Formula & Space group & System & Theory & Remark & Result & observed \\
\hline
In2ZrN2S2 & P-6m2, no. 187 & - & DFT (PBE) & - & lattice constant a 3.586 Å; lattice constant c 11.44 Å; density 5.382 g/cm³; mean distance to the nearest neighbour 2.427 Å & - \\
tetragonal cesium superoxide & I4/mmm, no. 139 & - & r2SCAN meta-GGA & - & volume 23.1 Å³/atom & volume = 24.55 Å³/atom (diffraction) \\
Ba3PbNb2O9 & P63/mmc & -0.5% biaxial strain in the (0001) plane & DFT (PBEsol) & - & strain normal to the (0001) plane 0.479 % & - \\
cobalt(II) selenide & P63/mmc, no. 194 & on the lattice of CrSe & DFT (PBE) & - & density of states within about 0.2 eV of the Fermi level 0.969 states/eV per atom; mean Fermi velocity 2.633 10⁵ m/s; spin polarisation near the Fermi level -17.20 %; largest spin moment on one atom 1.527 μB & - \\
Ti2NbTa2C5 & R3m & -1% biaxial strain in the (0001) plane & DFT (PBE) & - & density of states within about 0.2 eV of the Fermi level 0.301 states/eV per atom; energy relative to the unstrained cell 4.158 meV/atom; mean in-plane stress, positive in tension -6.154 GPa & - \\
Sc2InN3 & C2/m & - & DFT (PBEsol) & - & volume 11.7 Å³/atom & - \\
FeZnSn8 & C222, no. 21 & - & DFT (PBE) & - & density of states within about 0.2 eV of the Fermi level 0.532 states/eV per atom; spin polarisation near the Fermi level -14.52 %; largest spin moment on one atom 0.965 μB & - \\
Pb3Zn3TeS2Se3 & P31m & - & DFT (PBEsol) & - & calculated band gap 0.87 eV & - \\
wurtzite aluminum arsenide & - & -1.2% uniaxial strain along [11-20] & DFT (PBEsol) & without LO-TO splitting & highest zone-center phonon 360 cm-1 & unstrained AlAs (zinc blende, F-43m): highest zone-centre phonon = 363 cm⁻¹ (Raman) \\
15R-silicon carbide & R3m, no. 160 & +2.25% shear strain between [0001] and [11-20] & GFN1-xTB (tight binding) & - & hole mass (harmonic mean over directions) 0.949 m_e & unstrained SiC (phase not stated): hole mass = 1 m_e (mean value) \\
HfZr3Au6In6 & I-42m, no. 121 & -1.6% biaxial strain in the (001) plane & r2SCAN meta-GGA & - & density of states within about 0.4 eV of the Fermi level 0.587 states/eV per atom; mean in-plane stress, positive in tension -2.697 GPa & - \\
WMoSe2Te2 & P3m1 & -2.4% uniaxial strain along [1-100] & MACE-MPA-0+D3(BJ) (machine-learned potential) & - & volume 22.2 Å³/atom & - \\